DFT results

1. PtRuGeSi (space group Pmn2$_1$): LDA energy of formation -0.51 eV/atom
2. Y2SSe2 (space group P-6m2): r²SCAN computed band gap 1.21 eV
3. ordered GaSb$_{0.25}$As$_{0.75}$ (space group P$\bar{4}$3m): GFN1-xTB (tight binding) Vickers hardness (empirical estimate) 4.107 GPa, longitudinal speed of sound in a polycrystal 4.251 km/s, transverse speed of sound in a polycrystal 2.303 km/s, elastic Debye temperature 260.6 K
4. HfTiS4 (space group P2/m): PBE+D3(BJ) density 4.954 g/cm³, mean distance to the nearest neighbour 2.449 Å, lattice constant a 5.637 Å, lattice constant b 3.492 Å, lattice constant c 6.038 Å, β of the conventional cell 90.04 °
5. ordered Na$_{0.4}$Li$_{0.6}$F (space group I4/mmm), +3% biaxial strain in the (001) plane: PW91 mean electron mass 0.79 m_e
6. SnGeSi$_4$ (space group Imm2), +0.5% biaxial strain in the (001) plane: HSE06@PBE computed smallest direct gap 0.814 eV
7. Ag-Au-Sn compound AgAuSn (space group I4/mmm), +3% uniaxial strain along [110]: GGA-PBEsol (remark: doubtful) energy relative to the unstrained cell 5.744 meV/atom
8. ordered Ni$_2$Ge$_{0.5}$Sn$_{0.5}$ (space group P$\bar{6}$m2), at 5 GPa: AM05 volume 12.3 Å³/atom
9. Ga$_2$PN (space group P$\bar{4}$m2), P-4m2 order: LDA computed band gap 0.00 eV
10. PdSe2 (space group Pa-3), +1.5% biaxial strain in the (110) plane, other dimensions held: r²SCAN mean distance to the nearest neighbour 2.475 Å, shortest distance from Pd to its first shell of neighbours 2.630 Å, longest distance from Pd to its first shell of neighbours 2.661 Å
11. PbHgO2 (space group Pmma): r²SCAN (remark: doubtful: it includes the strain energy of another functional's geometry) energy of formation -0.65 eV/atom
12. WMoSe2Te2 (space group P3m1), at 4.5 GPa: optB88-vdW computed band gap 0.55 eV
13. PbHg$_4$S$_5$ (lead mercury sulfide) (space group Imm2): GGA-PBE lattice constant a 4.294 Å, lattice constant b 22.04 Å, lattice constant c 6.052 Å, density 6.782 g/cm³, mean distance to the nearest neighbour 2.619 Å, shortest distance from S to its first shell of neighbours 2.588 Å
14. ordered Cd$_{0.5}$Zn$_{0.5}$Te (space group Pmn2$_1$): r²SCAN volume 31.8 Å³/atom
15. HfSnSe$_4$ (hafnium tin selenide), free-standing 2D crystal: r²SCAN work function 6.14 eV
16. HfNF (space group F$\bar{4}$3m): HSE06 computed band gap 5.52 eV
17. Ru$_2$B$_3$ (ruthenium boride) (space group P6$_3$/mmc), +1% biaxial strain in the (0001) plane: r²SCAN volume 9.5 Å³/atom; vs experiment: unstrained Ru2B3 (P63/mmc): volume = 9.36 Å³/atom (diffraction)
18. TaNb3As2P2 (space group Cm): GGA-PBEsol volume 16.3 Å³/atom
19. SnHf$_2$CGe$_2$ (space group P3m1): r2SCAN+rVV10 density of states within about 0.2 eV of the Fermi level 0.463 states/eV per atom
20. In$_2$GaSb$_3$ (indium gallium antimonide) (space group P3m1): GGA-PBEsol (remark: without LO-TO splitting) top optical phonon 206 cm-1
21. Au$_6$CSi$_2$ (space group P$\bar{6}$2m): GGA-PBEsol lattice constant a 7.797 Å, lattice constant c 2.778 Å, density 14.19 g/cm³, mean distance to the nearest neighbour 2.462 Å, shortest distance from C to its first shell of neighbours 2.209 Å, longest distance from C to its first shell of neighbours 2.209 Å
22. ordered Mg$_{0.5}$Zn$_{0.5}$Si$_{0.5}$Ge$_{0.5}$O$_3$ (space group R3), -1.5% biaxial strain in the (0001) plane: rigid-ion Morse (force field) energy relative to the unstrained cell 7.035 meV/atom, mean in-plane stress, positive in tension -8.052 GPa
23. Li$_2$BiAsF$_{12}$ (space group P$\bar{1}$): PET-MAD-S 1.6 (machine-learned potential) energy of formation -2.48 eV/atom
24. La$_2$Mn$_3$AuSi$_4$ (lanthanum manganese gold silicide) (space group P$\bar{4}$m2), +1.5% biaxial strain in the (001) plane: GGA-PBE net moment 0.57 μB/atom
25. Cr2Ir3Cu3 (space group P-4m2), at 15 GPa: GGA-PBEsol net moment 0.53 μB/atom
26. Ni-Fe compound Ni$_3$Fe (space group I4/mmm), +1.2% biaxial strain in the (001) plane: EAM (force field) energy relative to the unstrained cell 3.325 meV/atom, mean in-plane stress, positive in tension 3.945 GPa
27. PtAgCuAl (space group Pmmm), at 3 GPa: GGA-PBEsol volume 13.9 Å³/atom
28. TiVO$_4$ (titanium vanadium oxide) (space group Cmmm): GGA-PBE longest distance from Ti to its first shell of neighbours 2.021 Å
29. Co$_2$NiSi$_6$ (cobalt nickel silicide) (space group Immm): r²SCAN density of states within about 0.2 eV of the Fermi level 0.222 states/eV per atom
30. Hf$_3$SnO$_8$ (hafnium tin oxide) (space group I$\bar{4}$2m): GGA-PBE density 9.482 g/cm³, mean distance to the nearest neighbour 2.043 Å, lattice constant a 5.092 Å, lattice constant c 10.56 Å, mean distance from the Sn site to its 4 nearest neighbours 2.000 Å
31. cubic BAs (space group F$\bar{4}$3m), -0.8% biaxial strain in the (001) plane: PET-OMat-S (machine-learned potential) energy relative to the unstrained cell 1.788 meV/atom, mean in-plane stress, positive in tension -2.499 GPa
32. AsF$_5$ (space group I4/m), at 1 GPa: HSE06@PBE computed smallest direct gap 6.189 eV